First-principles data

orthorhombic ZrTaSiGe (Pmm2) by PET-OMAD-S (machine-learned potential) -> incompressibility 139 GPa
B1 yttrium antimonide by DFT (PBEsol) -> incompressibility 66 GPa [measured: bulk modulus = 58 GPa (synchrotron powder X-ray diffraction under pressure)]
orthorhombic GeSi₄C₄Sn (Imm2) by GFN1-xTB (tight binding) -> incompressibility 167 GPa
rhombohedral Li₄CaCdSi₂ (R3̄m) by DFT (PBEsol) -> incompressibility 44 GPa